First-principles data

Q: What does GFN1-xTB (tight binding) give for SnCSi6 in R3m (+0.5% biaxial strain in the (0001) plane)?
A: The D(E) averaged from about 0.2 eV below to about 0.2 eV above E_F is 0.260 states/eV per atom, the E_strained − E_unstrained is 0.441 meV atom⁻¹ and the average in-plane stress (tensile positive) is 0.763 GPa.

Task: estimate the optB86b-vdW result for a 2D form of GeSe (germanium(II) selenide).
Answer: IP 4.58 eV

Q: What does DFT-PBE give for alpha-ditantalum carbide (-2% biaxial strain in the (0001) plane)?
A: The D(E) averaged from about 0.2 eV below to about 0.2 eV above E_F is 0.224 states/eV per atom, the average electron speed at the Fermi level is 4.275 10⁵ m/s, the E_strained − E_unstrained is 20.56 meV atom⁻¹ and the average in-plane stress (tensile positive) is -11.93 GPa.

Task: estimate the PBE+D3(BJ) result for CdBiO₂Cl in P2₁/m, No. 11 (remark: doubtful).
Answer: hole effective mass (harmonic mean over directions) 2.250 m₀

Q: What does PBE0@PBE give for hexagonal trirubidium antimonide in P6₃/mmc, No. 194 (+2.4% biaxial strain in the (0001) plane, other dimensions held)?
A: The theoretical minimum direct band gap is 1.305 eV.
In the lab, Rb3Sb (cubic, Li3Bi type, Fm-3m) shows a band gap of 1.0 eV (p-type).

Q: What does PET-MAD-S 1.6 (machine-learned potential) give for Si2GeSn in R3m (+2.4% uniaxial strain along [1-100]) (remark: without LO-TO splitting)?
A: The highest Γ-point phonon frequency is 386 cm^-1.

Task: estimate the DFT-PBE result for SnC₇ in P4̄3m, No. 215.
Answer: ν (Hill average) 0.204, Vickers hardness H_V from an empirical formula 29.48 GPa, longitudinal acoustic velocity (polycrystalline average) 10.08 km s⁻¹, polycrystalline transverse sound velocity 6.147 km s⁻¹, elastic-constant Debye temperature T_D 1005 K and hole effective mass (harmonic mean over directions) 0.370 m₀

Q: What does DFT-PBEsol give for CoAl2O4 in Fd-3m (remark: not the ground state)?
A: The volumetric mass density is 4.441 g cm⁻³, the mean nearest-neighbor separation is 1.921 angstrom, the a-axis lattice constant is 8.088 angstrom and the mean Co-site bond distance (CN = 4) is 1.945 angstrom.
In the lab, CoAl2O4 (Fd-3m) shows a density of 4.37 g/cm³ (293 K) and a = 8.1 Å (H1_1 (spinel type), diffraction).

Q: What does DFT-PBE give for Li₇TaO₆ in R3, No. 146 (+1.5% uniaxial strain along [1-100]) (remark: doubtful)?
A: The effective mass of electrons is 2.55 m₀.

Q: What does DFT-PBEsol give for BaNiS2 in P4/nmm (-2% uniaxial strain along [110])?
A: The a-axis lattice constant is 4.306 angstrom, the unit-cell parameter c is 8.788 angstrom, the volumetric mass density is 5.303 g cm⁻³, the mean nearest-neighbor separation is 2.463 angstrom, the minimum distance from Ba to its nearest neighbors is 3.035 angstrom and the longest Ba bond length in the first coordination shell is 3.598 angstrom.
As measured, unstrained BaNiS2 (P4/nmm) has a = 4.44, c = 8.912 Å (300 K, synchrotron powder XRD). As measured, unstrained BaNiS2 (tetragonal, P4/nmm) has a density of 4.93 g/cm³ (single crystal, from cell volume, X-ray).

Task: estimate the PBE+D3(BJ) result for trigonal tellurium in P3₁21, No. 152 (+1.5% biaxial strain in the (10-10) plane).
Answer: E_strained − E_unstrained 2.955 meV atom⁻¹ and average in-plane stress (tensile positive) 1.009 GPa

Task: estimate the rev-vdW-DF2 result for HfPdSe₄ in P2/m, No. 10 (+1% biaxial strain in the (100) plane).
Answer: theoretical bandgap 0.00 eV

Q: What does DFT-PBE give for SrScB₄C₄ in P4/m, No. 83 (-3% uniaxial strain along [110], other dimensions held)?
A: The theoretical bandgap is 0.00 eV.

Q: What does HSE06@PBE give for cooperite (platinous sulfide) (+2% biaxial strain in the (001) plane)?
A: The theoretical minimum direct band gap is 1.712 eV.
When unstrained PtS (P42/mmc) is measured, the optical gap is 1.4 eV (at an unstated temperature, by diffuse reflectance).

Task: estimate the MACE-MPA-0 (machine-learned potential) result for NbW2Mo in Pm (at 4 GPa).
Answer: volume per atom 16.2 Å³/atom

Task: estimate the RPBE result for Ba₂LaTaO₆ in C2/m, No. 12 (-1% biaxial strain in the (001) plane) (remark: doubtful).
Answer: effective mass of electrons 0.77 m₀

Q: What does DFT-PBE give for Zr₂MoRh₃ in R3̄m, No. 166 (-3% biaxial strain in the (0001) plane)?
A: The a-axis lattice constant is 5.184 angstrom, the unit-cell parameter c is 12.71 angstrom, the volumetric mass density is 9.884 g cm⁻³, the mean nearest-neighbor separation is 2.735 angstrom, the minimum distance from Zr to its nearest neighbors is 3.020 angstrom and the longest Zr bond length in the first coordination shell is 3.230 angstrom.

Task: estimate the rev-vdW-DF2 result for AlTaO₄ (aluminum orthotantalate) in P4̄m2, No. 115 (remark: doubtful).
Answer: effective mass of electrons 0.82 m₀

Q: What does DFT-PBEsol give for CrPt2CoO4 in P-1 (+2.4% biaxial strain in the (010) plane, other dimensions held)?
A: The mean nearest-neighbor separation is 1.965 angstrom, the minimum distance from Co to its nearest neighbors is 1.936 angstrom and the longest Co bond length in the first coordination shell is 1.938 angstrom.

Task: estimate the DFT-PBE result for B2 NiMn.
Answer: D(E) averaged from about 0.2 eV below to about 0.2 eV above E_F 0.758 states/eV per atom, average electron speed at the Fermi level 3.590 10⁵ m/s, degree of spin polarisation around E_F -57.98 % and highest spin magnetic moment among all atomic sites 3.547 Bohr magnetons

Task: estimate the revPBE result for CuIn₂SnO₆ in P6̄m2, No. 187.
Answer: D(E) averaged from about 0.2 eV below to about 0.2 eV above E_F 0.225 states/eV per atom and highest spin magnetic moment among all atomic sites 0.520 Bohr magnetons

Task: estimate the DFT-PBEsol result for Ta₃VO₁₀ in Pm, No. 6 (at 2 GPa).
Answer: effective mass of electrons 0.72 m₀

Q: What does DFT-PBE give for Ge₂Bi₂Se₂Te₃ in Cm, No. 8 (remark: doubtful: the gap is so narrow that the bands may be inverted)?
A: The hole effective mass (harmonic mean over directions) is 0.147 m₀.

Task: estimate the PET-MAD-S 1.6 (machine-learned potential) result for rock-salt indium monoarsenide.
Answer: volume per atom 23.0 Å³/atom
In the lab, InAs (F-43m) shows a volume of 27.79 Å³/atom (diffraction).